Computed values

| Formula | Symmetry | Case | Theory | Remark | Result | expt. |
|---|---|---|---|---|---|---|
| Mg₃SrGeN₄ | Cm, monoclinic | - | r2SCAN meta-GGA | - | calculated direct band gap 1.73 eV | - |
| neodymium gallium borate | R32, rhombohedral | - | HSE06 hybrid DFT | - | volume 9.8 A^3/atom | volume 9.77 Å³/atom (diffraction) |
| Ti₃ON₃ | I4̄3m, cubic | - | r2SCAN meta-GGA | - | r2SCAN electron-phonon resistivity at 300 K in the lowest-resistivity direction, including any SOC correction 140.20 micro-ohm cm | - |
| Ni₅Mn | P4/mmm, tetragonal | - | r²SCAN, with independent particles | - | film k at 365 nm 3.26; refractive index n of the film at 365 nm 1.72 | - |
| molybdenum(III) oxide | R3̄c, rhombohedral | - | r2SCAN meta-GGA | - | elastic shear modulus 169 GPa; E 425 GPa | - |
| germanium disulfide | I4̄2d, tetragonal | - | AMSET (on r²SCAN's bands) | - | μ_e in the photodiode 21.4 cm² V⁻¹ s⁻¹; photodiode hole mobility μ_h 12.0 cm² V⁻¹ s⁻¹ | - |
| spinel Sc₂CdS₄ (100) | - | - | r2SCAN meta-GGA | - | surface energy σ 0.69 J m-2 | - |
| ordered Mg₀.₄Cd₀.₆Se | I4̄m2, tetragonal | - | r2SCAN meta-GGA | - | maximum thickness-mode coupling k_t² for longitudinal bulk acoustic waves 0.8 %; maximum longitudinal piezoelectric strain coefficient 4.8 pC/N; largest e_33 over all crystal orientations 0.22 C m⁻²; max. clamped-film piezoelectric constant e31,f 0.21 C m⁻²; largest g_33 over all crystal orientations 62.0 mV m/N; max. harvester FoM e31,f²/ε 0.6 GPa | - |
| BaB2S4 | Cc | - | r2SCAN meta-GGA | - | κ_lat along the a axis at 300 K from the phonon Boltzmann equation in r2SCAN 1.38 W/m·K; component of the lattice thermal conductivity tensor along b at 300 K (DFT-r2SCAN, BTE) 0.83 W/m·K; lattice thermal conductivity along the c axis at 300 K (BTE, r2SCAN) 2.61 W/m·K; Λ at κ_cum/κ_L = 0.5 (r2SCAN phonon BTE, 300 K) 13.5 nm; isotropic average of the lattice thermal conductivity tensor at 300 K without isotopic disorder (phonon Boltzmann equation, r2SCAN meta-GGA) 1.55 W/m·K; four-phonon (4ph) share of scattering among the phonons responsible for heat transport at 300 K from the Peierls–Boltzmann equation in r2SCAN 12.7 % | - |
| Ni2ScO4 | I41/a | (110) surface | r2SCAN meta-GGA | may be polar | surface energy σ 1.80 J m-2 | - |
| LaSiBO₅ | P3₁21, trigonal | - | DD-RSH-CAM with spin-orbit coupling | - | calculated DD-RSH-CAM minimum direct gap minus fundamental gap 0.00 eV | - |
| Zn₃SeS₂ | Cc, monoclinic | - | HSE06 hybrid DFT | - | calculated E_gap 2.90 eV | - |
| Cd4TeSe3 | Pmm2 | - | B3LYP | - | calculated direct band gap 1.31 eV; calculated band gap in the presence of spin-orbit coupling 1.15 eV; mass per unit volume 5.29 g cm⁻³; E_hull (compound itself excluded from the hull) 10 meV per atom | - |
| Sc2TiN3 | I4/mmm | - | r²SCAN, at 300 K with vibrations | - | vibrationally corrected r²SCAN volume at 300 K 10.78 A^3/atom | - |
| PtGeS | Pca2₁, orthorhombic | - | r2SCAN meta-GGA | - | calculated E_gap 1.04 eV | - |
| Bi₆Ca₄O₁₃ | Amm2, orthorhombic | - | HSE06 hybrid DFT | - | calculated E_gap 2.86 eV | band gap 2.82 eV (powder, diffuse reflectance) |
| MnNaCl₄ (403̄) | C2/c, monoclinic | - | r²SCAN+rVV10 | perhaps lowered by a distortion | surface energy σ 0.21 J m-2 | - |
| Nd₂Pr₃N₄ | P3̄m1, trigonal | - | r2SCAN meta-GGA | - | ΔE_f -1.38 eV/atom | - |
| Ba2CrTaO6 | P63/mmc | (10-12) surface | r²SCAN+U | perhaps lowered by a distortion | surface energy σ 1.41 J m-2 | - |
| Ca₂PI | R3̄m, rhombohedral | - | full matrix elements in PBEsol, on HSE06's bands | not converged | full-matrix-element electron mobility 57 cm² V⁻¹ s⁻¹ | - |
| ZrNF | P21/c | - | an optimally tuned hybrid with spin-orbit coupling | - | calculated E_gap 3.44 eV | - |
| ordered Mg₀.₂Cd₀.₈O (210) | I4̄, tetragonal | - | r²SCAN+rVV10 | - | IP 5.90 eV | - |
| sinoite (disilicon dinitride oxide) | - | - | r²SCAN+rVV10 | - | volume 11.8 A^3/atom | volume 11.70 Å³/atom (diffraction) |
| V₂Ga₄O₉ | C2/c, monoclinic | - | Boltzmann equation in r²SCAN+U | without scattering by spins | ratio of κ_ph along the most conductive direction to that along the least conductive (300 K, Boltzmann equation, r²SCAN+U) 1.26; lattice thermal conductivity along the least conductive direction at 300 K (BTE, r2SCAN+U) 7.52 W/m·K; average lattice thermal conductivity at 300 K (r2SCAN+U) 8.50 W/m·K | - |
| CdLuRbTe₃ | Cmcm, orthorhombic | - | HSE06 hybrid DFT | - | calculated direct band gap 2.23 eV | - |
| Ti₂HfN₂ | Immm, orthorhombic | - | r²SCAN+rVV10, for the best-conducting or the mean polarisation | above a zero of ε1 at 1.23 eV that is too damped to count | lowest plasmon energy for the most conductive or the average polarisation 15.15 eV | - |
| Ni₆Gd₃Si₂ | Im3̄m, cubic | - | r2SCAN meta-GGA | - | net spin moment 0.00 μB/atom | - |
| tetradymite-type Bi₂Te₂Se | R3̄m, rhombohedral | - | Boltzmann equation in r²SCAN+rVV10 | - | r2SCAN BTE coherent share of κ_lat at 300 K 6.00 %; κ_L anisotropy (max/min) at 300 K from the r²SCAN phonon BTE 3.42; lattice thermal conductivity along the least conductive direction at 300 K (dispersion-corrected r2SCAN) 0.71 W/m·K; mean relative phonon linewidth at 300 K (dispersion-corrected r2SCAN) 3.1 %; average lattice thermal conductivity at 300 K from the Boltzmann transport equation with r2SCAN 1.86 W/m·K | thermal conductivity 1.3 W/(m K) (300 K, lattice part, n-type) |
| PbTiB₂O₆ | R3̄, rhombohedral | - | r2SCAN meta-GGA | - | net spin moment 0.00 μB/atom | - |
| La8Ir4Pd | I4/mcm | - | r2SCAN meta-GGA | - | net spin moment 0.00 μB/atom | - |
| TaCuS₃ | Pnma, orthorhombic | - | r²SCAN+rVV10 | - | highest principal lattice thermal conductivity (LTC) at 300 K from an r2SCAN phonon BTE calculation 16.90 W/m·K | - |
| HfW2O8 | P213 | - | strained cells' stresses (r²SCAN) | - | P-wave modulus M as provided to AMSET 148 GPa | - |